{"compound": "RbNaNpCl₆", "space_group": "No. 163", "method": "r2SCAN+U", "mean atomic volume [Å^3/atom]": 34.2}
{"compound": "CuHgGeF₆", "space_group": "No. 5", "method": "r²SCAN", "mean atomic volume [Å^3/atom]": 19.3}
{"compound": "Mg5Pd4Al", "space_group": "P4/mmm", "method": "r²SCAN", "mean atomic volume [Å^3/atom]": 16.3}
{"compound": "Ti₂Sn", "space_group": "No. 62", "lab value": "Ti2Sn (P63/mmc): volume 17.81 Å³/atom (diffraction)", "method": "r²SCAN", "mean atomic volume [Å^3/atom]": 18.5}
{"compound": "Er₅S₇", "space_group": "No. 12", "method": "r²SCAN", "mean atomic volume [Å^3/atom]": 22.1}
{"compound": "Hf(HPO3)2", "space_group": "P-3", "method": "r2SCAN+rVV10", "mean atomic volume [Å^3/atom]": 12.2}
{"compound": "C13H10O5", "space_group": "P-1", "method": "r2SCAN+rVV10", "mean atomic volume [Å^3/atom]": 9.6}
{"compound": "TaMoFe", "space_group": "P4/nmm", "method": "r²SCAN", "mean atomic volume [Å^3/atom]": 15.0}
{"compound": "Rh₅PtZn₆", "space_group": "No. 65", "method": "r²SCAN", "mean atomic volume [Å^3/atom]": 13.4}
{"compound": "C₁₃H₁₃FN₂O₃", "space_group": "No. 2", "method": "r2SCAN+rVV10", "mean atomic volume [Å^3/atom]": 9.5}
{"compound": "Pt₃CuGa", "space_group": "No. 15", "method": "r²SCAN", "mean atomic volume [Å^3/atom]": 14.3}
{"compound": "Ba2PtSi3", "space_group": "Fmmm", "method": "r²SCAN", "mean atomic volume [Å^3/atom]": 25.6}